Calculated properties

We ran LAK on La2ZrS5 (Pnma) (on the r2SCAN structure) and found that its computed least direct gap is 1.70 eV.
When yttrium nickel carbide (YNiC2) (Amm2) is calculated with vdW-DF2, the lattice constant a is 3.692 Å, the lattice constant b is 4.575 Å and the lattice constant c is 6.188 Å. In experiments on YNiC2 (Amm2), a = 3.573, b = 4.508, c = 6.035 Å (orthorhombic CeNiC2-type, Amm2 setting, powder XRD, on the paper's own axes).
When MgAl2O4 spinel (Fd-3m) is calculated with r2SCAN+D3 (remark: the highest polar mode's), the TO phonon at Γ is 685 cm⁻¹.
We ran optB88-vdW on rock-salt KI (remark: without LO-TO splitting) and found that its highest zone-center phonon frequency is 108 cm⁻¹. As measured, KI (Fm-3m) has a highest zone-centre phonon of 101 cm⁻¹ (film, far-infrared transmission).